{"compound": "InBAs2", "space_group": "P-4m2, No. 115", "system": "under biaxial strain of +3% in the (001) plane", "method": "r2SCAN", "cell volume per atom [Å³ per atom]": 21.1}
{"compound": "thallium tetrachlorozincate", "space_group": "P21, No. 4", "method": "PET-OMat-S (machine-learned potential)", "cell volume per atom [Å³ per atom]": 32.4}
{"compound": "MgZn2O3", "space_group": "P-3m1", "system": "+4.5% biaxial strain in the (0001) plane", "method": "PBE", "cell volume per atom [Å³ per atom]": 10.6}
{"compound": "CdZnSSe", "space_group": "P3m1, No. 156", "system": "under biaxial strain of -1% in the (0001) plane", "method": "PBEsol", "cell volume per atom [Å³ per atom]": 23.8}
{"compound": "rubidium hexafluoroarsenate", "space_group": "R-3, No. 148", "method": "PBE+D3", "remark": "doubtful", "cell volume per atom [Å³ per atom]": 16.8}
{"compound": "Li2TaNbO6", "space_group": "R3, No. 146", "method": "PET-OMAD-S (machine-learned potential)", "cell volume per atom [Å³ per atom]": 10.5}
{"compound": "InFe3O6", "space_group": "R3, No. 146", "system": "under biaxial strain of -1% in the (0001) plane", "method": "SevenNet-l3i5 (machine-learned potential)", "cell volume per atom [Å³ per atom]": 11.1}
{"compound": "ZB indium arsenide", "system": "+1.5% [111] uniaxial strain", "measured": "unstrained InAs (F-43m): volume 27.79 Å³/atom (diffraction)", "method": "PBEsol", "cell volume per atom [Å³ per atom]": 28.5}
{"compound": "Cu2IrGa", "space_group": "Fm-3m, No. 225", "system": "under an applied pressure of 10 GPa", "method": "PET-OMAD-S (machine-learned potential)", "cell volume per atom [Å³ per atom]": 12.1}
{"compound": "TaIr3O8", "space_group": "Cmmm, No. 65", "method": "PBE", "cell volume per atom [Å³ per atom]": 11.3}
{"compound": "Co7P5Sb2", "space_group": "Cmc21, No. 36", "method": "PBE", "cell volume per atom [Å³ per atom]": 13.3}
{"compound": "Pd2Ni2GeSi3", "space_group": "Pm, No. 6", "system": "under biaxial strain of +0.75% in the (001) plane", "method": "MACE-MPA-0 (machine-learned potential)", "cell volume per atom [Å³ per atom]": 13.9}